Simulation summary

formula & symmetry & system & functional & remark & result & lab value \\
\hline
WMoRu6 & P-6m2 & - & PBE & - & density of electronic states g(E) within roughly 0.2 eV on either side of the Fermi level 1.052 states/eV per atom & - \\
LuYAg6 & R-3m & - & r2SCAN & - & density of electronic states g(E) within roughly 0.2 eV on either side of the Fermi level 0.532 states/eV per atom & - \\
V3NbC4 & Cmmm & on the lattice of Ta3NbC4 & r2SCAN & - & density of electronic states g(E) within roughly 0.2 eV on either side of the Fermi level 0.617 states/eV per atom & - \\
VSnAs2Cl2 & P2/m, No. 10 & pressurized to 0.5 GPa & rVV10 & - & density of electronic states g(E) within roughly 0.2 eV on either side of the Fermi level 0.554 states/eV per atom; near-EF spin polarization 40.39 %; largest local spin magnetic moment μ_spin 0.808 Bohr magnetons & - \\
SnSi4C2Ge3 & Cm & -1% uniaxial strain along [001] & optB88-vdW & - & density of electronic states g(E) within roughly 0.2 eV on either side of the Fermi level 0.054 states/eV per atom & - \\
MnCo3 & P2/m, No. 10 & - & PBEsol & - & density of electronic states g(E) within roughly 0.2 eV on either side of the Fermi level 1.223 states/eV per atom; average Fermi velocity 2.365 10⁵ m/s; near-EF spin polarization -49.81 %; largest local spin magnetic moment μ_spin 2.911 Bohr magnetons & Co0.75Mn0.25 (alloy, Fm-3m): ordered moment = 0.6 μB (for Co, average moment) \\
TiWSi4 & F222, No. 22 & (001) plane strained biaxially by -1.6% & PBE & - & density of electronic states g(E) within roughly 0.2 eV on either side of the Fermi level 0.320 states/eV per atom; total energy per atom referenced to zero strain 6.811 meV per atom; mean in-plane stress σ∥ (positive = tensile) -5.018 GPa & - \\
ordered Zr0.25Ti0.75N & R-3m, No. 166 & - & PBE & - & density of electronic states g(E) within roughly 0.2 eV on either side of the Fermi level 0.409 states/eV per atom & - \\
delta-Ni2Al3 & P-3m1 & - & PBEsol & - & density of electronic states g(E) within roughly 0.2 eV on either side of the Fermi level 0.269 states/eV per atom & - \\
Hf2MoTi2N5 & Imm2 & - & r2SCAN & - & density of electronic states g(E) within roughly 0.2 eV on either side of the Fermi level 0.459 states/eV per atom & - \\
C11b NbSi2 & - & (001) plane strained biaxially by +1% & PBE & - & density of electronic states g(E) within roughly 0.2 eV on either side of the Fermi level 0.326 states/eV per atom; average Fermi velocity 6.592 10⁵ m/s; total energy per atom referenced to zero strain 2.920 meV per atom; mean in-plane stress σ∥ (positive = tensile) 3.257 GPa & - \\
Ag2Al3 & P-3m1, No. 164 & ε_[0001] = -1.5%, uniaxial & r2SCAN & - & density of electronic states g(E) within roughly 0.2 eV on either side of the Fermi level 0.266 states/eV per atom; total energy per atom referenced to zero strain 2.179 meV per atom; axial stress under uniaxial loading (tensile positive) -2.588 GPa & - \\
PdAuAl4 & R-3m, No. 166 & pressurized to 10 GPa & PBE & - & density of electronic states g(E) within roughly 0.2 eV on either side of the Fermi level 0.329 states/eV per atom & - \\
Ge2InScTe5 & P3m1, No. 156 & - & rev-vdW-DF2 & - & density of electronic states g(E) within roughly 0.2 eV on either side of the Fermi level 0.427 states/eV per atom & - \\
WNbS3Se & P3m1, No. 156 & - & PBE+D3(BJ) & - & density of electronic states g(E) within roughly 0.2 eV on either side of the Fermi level 0.451 states/eV per atom & - \\
CdCoO3 & P4/mmm, No. 123 & - & PBEsol & - & density of electronic states g(E) within roughly 0.2 eV on either side of the Fermi level 0.580 states/eV per atom; near-EF spin polarization -71.97 %; largest local spin magnetic moment μ_spin 1.658 Bohr magnetons & - \\
LaMnCo & Imma & - & PBE & - & density of electronic states g(E) within roughly 0.2 eV on either side of the Fermi level 0.876 states/eV per atom; near-EF spin polarization -9.02 %; largest local spin magnetic moment μ_spin 2.825 Bohr magnetons & - \\
ordered PdNiGe0.5Si1.5 & Pm, No. 6 & (010) plane strained biaxially by +1.5% & r2SCAN & - & density of electronic states g(E) within roughly 0.2 eV on either side of the Fermi level 0.278 states/eV per atom; total energy per atom referenced to zero strain 3.077 meV per atom; mean in-plane stress σ∥ (positive = tensile) 1.618 GPa & - \\
hcp Co & - & - & PBEsol & - & density of electronic states g(E) within roughly 0.2 eV on either side of the Fermi level 0.852 states/eV per atom; average Fermi velocity 3.471 10⁵ m/s; near-EF spin polarization -62.02 %; GH 120.1 GPa; E_VRH 310.0 GPa; elastic stiffness constant C11 413.0 GPa & shear modulus = 76.4 GPa (hcp), Young's modulus = 211 GPa (in tension), C11 = 307.1 GPa (single crystal, 300 K) \\
NbWS3Te & P3m1, No. 156 & with the lattice vectors of NbVS3Te & r2SCAN & - & density of electronic states g(E) within roughly 0.2 eV on either side of the Fermi level 0.458 states/eV per atom & - \\
ScSbSTe2 & R3m, No. 160 & - & LDA & doubtful & density of electronic states g(E) within roughly 0.2 eV on either side of the Fermi level 0.021 states/eV per atom & - \\
C54 TiSi2 & Fddd, No. 70 & (001) plane strained biaxially by +1% & r2SCAN & - & density of electronic states g(E) within roughly 0.2 eV on either side of the Fermi level 0.346 states/eV per atom & - \\
YHg & Pm-3m & - & WC & - & density of electronic states g(E) within roughly 0.2 eV on either side of the Fermi level 1.164 states/eV per atom; average Fermi velocity 3.220 10⁵ m/s & - \\
B2 CoFe & Pm-3m & -1.2% biaxial strain in the (001) plane & PBEsol & - & density of electronic states g(E) within roughly 0.2 eV on either side of the Fermi level 0.772 states/eV per atom; average Fermi velocity 3.646 10⁵ m/s; near-EF spin polarization -60.04 %; largest local spin magnetic moment μ_spin 2.691 Bohr magnetons; total energy per atom referenced to zero strain 2.736 meV per atom; mean in-plane stress σ∥ (positive = tensile) -3.149 GPa & unstrained CoFe (Pm-3m): ordered moment = 2.9 μB (for Fe, ordered alloy, neutron diffraction and magnetometer) \\